rev-vdW-DF2 gives orthorhombic Hf1 N2 Ti3 (Amm2) a density of states within about 0.2 eV of the Fermi level of 0.486 states/eV per atom.
GGA-PBE predicts that a neutral P vacancy (site 2 of 2) in Al2PAs (R3m) (32-atom cell) (remark: doubtful) has a net spin moment of the cell of 0.122 μB and a largest spin moment on one atom of 0.009 μB.
r²SCAN predicts that a neutral vacant potassium site (next to 2 Br and 4 Cl) in tetragonal Br1 Cl1 K2 (P4/mmm) (32-atom host supercell, chemical potentials taken from the elemental phases) has a formation energy of 5.61 eV.
GGA-PBEsol predicts that the (10-10) face of nickeline (NiAs) (slab thickness = 12.7 Å) has a density of states within about 0.2 eV of the Fermi level of 0.632 states/eV per atom.
PBE+rVV10L gives monoclinic Hf3 S8 Zr1 (P2/m) (remark: doubtful: it includes the strain energy of another functional's geometry) a formation energy of -1.63 eV/atom.
PBE+D3(BJ) predicts that monoclinic C1 I1 Y1 (C2/m) has a volume of 24.0 Å³/atom. Experiment gives it a volume of 24.03 Å³/atom (diffraction).
r2SCAN+D4 gives a (1 0 0)-oriented cotunnite-type CaH2 surface (Pnma) (slab thickness = 5.9 Å) an electron affinity of 2.07 eV.
GFN1-xTB (tight binding) gives monoclinic Ge (C2/m) a volume of 25.2 Å³/atom. As measured, Ge (Fd-3m) has a volume of 22.64 Å³/atom (298 K, diffraction).
GGA-PBEsol predicts that sulvanite-type Cu3TaS4 has a lattice constant a of 5.415 Å. In experiments on it, a = 5.514 Å (powder).
r2SCAN+rVV10 gives a sheet of PbSnSe2Te (R3m) (2 layers) a density of states within about 0.2 eV of the Fermi level of 0.292 states/eV per atom.
PET-MAD-S 1.6 (machine-learned potential) predicts that a (1 1 0)-oriented orthorhombic Pb4 Pd1 surface (Ccce) (slab thickness = 8.8 Å) has a surface energy of 0.52 J/m2.
optB88-vdW predicts that a sheet of WMoTe4 (Pmmn) (2 layers) has an ionization potential of 4.26 eV.
SevenNet-0 (machine-learned potential) predicts that C54 TiGe2 (Fddd) has a formation energy of -0.47 eV/atom.
PET-OMat-S (machine-learned potential) predicts that a selenium-for-sulfur substitution in hexagonal Hf1 S1 Te1 (P-6m2) (1 of 8 replaced) (remark: doubtful: it includes the strain energy of another functional's geometry) has a substitution energy of 0.18 eV.
SevenNet-l3i5 (machine-learned potential) predicts that a neutral vacant silicon site in tetragonal As1 Si1 Ta1 (P4/nmm) (24-atom host supercell, chemical potentials taken from the elemental phases) has a formation energy of 2.00 eV.
revTPSS predicts that a sheet of Ga2TeSe (P63mc) (4 layers) (remark: doubtful) has an ionization potential of 4.27 eV.
GGA-PBE predicts that the (001) surface of LiGe (I41/amd) (11.4 Å film) (remark: doubtful) has a density of states within about 0.2 eV of the Fermi level of 0.193 states/eV per atom.
LDA gives a (1 1 1)-oriented bcc Au surface (slab thickness = 8.6 Å) a density of states within about 0.2 eV of the Fermi level of 0.354 states/eV per atom.
GGA-PBE gives tetragonal Ge1 Mo1 Si1 (I4mm) a formation energy of -0.29 eV/atom.
revPBE gives a (1 1 0)-oriented orthorhombic Hg2 K1 surface (Imma) (slab thickness = 4.5 Å) a work function of 1.28 eV.
r²SCAN gives rhombohedral O6 Si1 Sn1 Zn2 (R3) a theoretical band gap of 2.82 eV.
LDA predicts that tetragonal Ir1 La1 Si3 (I4mm) has a density of states within about 0.4 eV of the Fermi level of 0.328 states/eV per atom.
GGA-PBE gives a 2D sheet of Ge2 Rh1 Te6 V1 a magnetic moment of 0.20 μB/atom.
rSCAN gives a (0001)-oriented hexagonal Pt2 Si3 surface (P63/mmc) (slab thickness = 6.1 Å) (remark: doubtful) a density of states within about 0.2 eV of the Fermi level of 0.337 states/eV per atom.